Crystal & Space group & Case & observed & Method & Remark & Result \\
\hline
NbRuRhGa & P4mm & - & - & PET-OMat-S (machine-learned potential) & - & elastic constant C$_{44}$ 80.59 GPa; Poisson's ratio (Voigt–Reuss–Hill average) 0.374; v$_{L}$ (polycrystal) 5.240 km s⁻¹; v$_{t}$ (polycrystal) 2.349 km s⁻¹; Θ$_{D}$ (elastic) 319.4 K \\
antifluorite potassium sulphide & - & - & volume = 33.65 Å³/atom (diffraction) & GGA-PBEsol & - & V/N 32.6 Å³/atom \\
InP (indium phosphide) & - & at 3 GPa & InP (zinc blende (B3), F-43m) at ambient pressure: highest zone-centre phonon = 306.9 cm⁻¹ (confocal micro-Raman) & GGA-PBEsol & without LO-TO splitting & highest-frequency Γ mode without LO–TO splitting 311 1/cm \\
BaAu$_{2}$ & P6/mmm & biaxial ε$_{∥}$ = -0.5%, (10-10) plane & unstrained BaAu2 (P6/mmm): volume = 27.44 Å³/atom (diffraction) & GGA-PBEsol & - & V/N 27.1 Å³/atom \\